{"compound": "CaAuLi intermetallic", "space_group": "Imm2", "system": "with the lattice vectors of CaAuAg", "method": "DFT (r2SCAN)", "remark": "without LO-TO splitting", "top zone-centre optical mode [cm⁻¹]": 344}
{"compound": "AlIn2P2Sb", "space_group": "P3m1", "method": "DFT (r2SCAN)", "remark": "without LO-TO splitting", "top zone-centre optical mode [cm⁻¹]": 353}
{"compound": "Al3AsBP3", "space_group": "Pmm2", "system": "(001)-plane biaxial strain: +0.75%", "method": "DFT (r2SCAN)", "remark": "without LO-TO splitting", "top zone-centre optical mode [cm⁻¹]": 629}
{"compound": "magnesium cadmium zinc sulfide MgCd2ZnS4", "space_group": "R3m", "method": "DFT (r2SCAN)", "remark": "without LO-TO splitting", "top zone-centre optical mode [cm⁻¹]": 377}
{"compound": "CN", "space_group": "Pnnm", "system": "(010)-plane biaxial strain: -1.5%", "method": "DFT (r2SCAN)", "remark": "without LO-TO splitting", "top zone-centre optical mode [cm⁻¹]": 1392, "observed": "unstrained CN (Pbca): highest zone-centre phonon 2340 cm⁻¹ (20 K, Raman spectroscopy)"}
{"compound": "silver mercury indium selenide AgHg2InSe4", "space_group": "I-42m", "method": "PET-MAD-S 1.6 (machine-learned potential)", "remark": "without LO-TO splitting", "top zone-centre optical mode [cm⁻¹]": 197}
{"compound": "AsGa4In2NP4", "space_group": "P1", "method": "PET-OMAD-S+D3(BJ) (machine-learned potential)", "remark": "without LO-TO splitting", "top zone-centre optical mode [cm⁻¹]": 546}
{"compound": "Pb3SeTe4Zn2", "space_group": "R3m", "system": "with the lattice vectors of Hg3Zn2SeTe4", "method": "DFT (PBEsol)", "remark": "without LO-TO splitting", "top zone-centre optical mode [cm⁻¹]": 185}
{"compound": "Mg3ZnO4", "space_group": "Cmmm", "system": "at 6 GPa", "method": "DFT (PBEsol)", "remark": "without LO-TO splitting", "top zone-centre optical mode [cm⁻¹]": 581}
{"compound": "Nb7Cu intermetallic", "space_group": "P4/mmm", "system": "with the lattice vectors of Nb7Au", "method": "hybrid DFT (HSE06)", "remark": "without LO-TO splitting", "top zone-centre optical mode [cm⁻¹]": 231}
{"compound": "cesium sodium sulfide CsNaS", "space_group": "P-6m2", "method": "DFT (PBEsol)", "remark": "without LO-TO splitting", "top zone-centre optical mode [cm⁻¹]": 252}
{"compound": "ilmenite nickel titanium trioxide", "method": "SevenNet-l3i5 (machine-learned potential)", "remark": "not the ground state; without LO-TO splitting", "top zone-centre optical mode [cm⁻¹]": 660, "observed": "highest zone-centre phonon 705 cm⁻¹ (powder, Raman spectroscopy)"}